Simulation summary

formula & symmetry & case & measured & functional & remark & result \\
\hline
TaSn$_{2}$ & No. 140 & (101) facet, 8.6 Å thick film & - & HSE & doubtful: it includes the strain energy of another functional's geometry & surface energy 1.1 J/m2 \\
CaY$_{2}$Al$_{9}$ & No. 166 & point defect $\mathrm{Y_{Ca}}^{0}$, relative to the pure elements, supercell of 48 atoms & - & optB88-vdW & doubtful: it includes the strain energy of another functional's geometry & defect formation energy -0.2 eV \\
germanium(II) telluride & No. 83 & - & GeTe (R3m): optical gap = 0.8 eV (crystalline, approximate absorption edge, probably Burstein-shifted above the true gap) & HSE & - & theoretical band gap 0.0 eV \\
4H-silver monoiodide & - & - & AgI (P6mm): volume = 34.45 Å³/atom (diffraction) & r²SCAN+D3(BJ) & - & volume 32 Å³/atom \\